DFT results

BaAg2GeS4 [I-42m] was studied in HSE06+D3, where its theoretical lowest direct bandgap equals 2.02 eV, its theoretical band gap in the presence of spin-orbit coupling equals 1.67 eV, its theoretical density equals 5.10 g cm⁻³ and its ΔE vs. competing phases equals -49 meV per atom. Experiment gives it a band gap of 2.12 eV (tetragonal) and a density of 4.898 g/cm³ (tetragonal, calculated from X-ray cell). C6O2F4 [P21/c] was studied in derived from diffusion Monte Carlo on cohesion (with LDA's fixed nodes) and from the RPA on formation and cohesion (on r²SCAN's orbitals), where its cohesive energy missed by the RPA equals 0.37 eV/atom. Within DFT (r2SCAN), Co3Ni2 [R-3m, No. 166] is found to have a formation energy of 0.01 eV/atom. K3V3O8 [P-3m1, No. 164] was studied in PBEsol+DMFT at 600 K, where its magnetic-ion share of the DMFT DOS at the gap edge where that share is smaller (0 if gapless or if a wide band sets the gap) equals 74 %. Within r²SCAN+rVV10, ordered HgTe0.2Se0.8 [P3m1, No. 156] is found to have a formation energy of -0.20 eV/atom. kesterite CZGS was studied in r²SCAN+rVV10, where its B0 equals 87 GPa. manganese selenite [Pnma, No. 62] was studied in r²SCAN+U, where its formation energy equals -1.44 eV/atom. Experimentally, MnSeO3 (amorphous) has a formation enthalpy of -165.9 kcal/mol (298 K, solution calorimetry). Y2BiO2 [I4/mmm, No. 139] was studied in DFT (r2SCAN), where its net magnetic moment μ equals 0.00 Bohr magnetons per atom. strontium pyroantimonate [Imma, No. 74] was studied in DFT (r2SCAN), where its shear modulus G equals 89 GPa and its Young modulus equals 222 GPa. Within DFT (r2SCAN), Sc3CdN [Pm-3m, No. 221] is found to have a formation energy of -1.12 eV/atom. K2ZnSiTe4 [C2/c, No. 15] was studied in DFT (r2SCAN), where its formation energy equals -0.74 eV/atom. Fe14GaSi [P4/mmm] was studied in DFT (r2SCAN), where its mean atomic volume equals 12.0 Å3/atom. Within r²SCAN+rVV10, NbRu [P4/mmm] is found to have a mean atomic volume of 15.7 Å3/atom. When NbRu (P4/mmm) is measured, the volume is 15.88 Å³/atom (diffraction). palmierite-type Ba3Nb2O8 was studied in hybrid DFT (HSE06), where its theoretical lowest direct bandgap equals 6.23 eV, its theoretical density equals 5.30 g cm⁻³ and its ΔE vs. competing phases equals 8 meV per atom. Within r²SCAN+U, Sc3VO6 [Ia-3] is found to have a formation energy of -3.58 eV/atom. inverse spinel NiFe2O4 [Imma] was studied in r²SCAN+U, where its B0 equals 198 GPa. In the lab, NiFe2O4 (spinel, Fd-3m) shows a bulk modulus of 182 GPa. Zr8Bi (010) [Cmcm, No. 63] was studied in DFT (r2SCAN), where its surface energy equals 1.39 J m⁻². Within DFT (r2SCAN), Ta5GaB2 (110) [I4/mcm, No. 140] is found to have a surface energy of 3.02 J m⁻². Within r²SCAN+U, SnV3O8 [P1] is found to have a formation energy of -2.31 eV/atom. Within hybrid DFT (HSE06), Cs2PdBi2 [Cmcm] is found to have a theoretical lowest direct bandgap of 1.28 eV and a theoretical band gap in the presence of spin-orbit coupling of 0.80 eV. FeCoB (131) [Fmmm, No. 69] was studied in DFT (r2SCAN), where its work function φ equals 4.94 eV. Within r²SCAN+U, perovskite InCrO3 is found to have a mean atomic volume of 10.5 Å3/atom. Within DFT (r2SCAN), Zr2TiN [Immm, No. 71] is found to have a mean atomic volume of 16.9 Å3/atom. Within r²SCAN+rVV10, Cu2Al2Te3Se (101) [C2, No. 5] is found to have a surface energy of 0.56 J m⁻².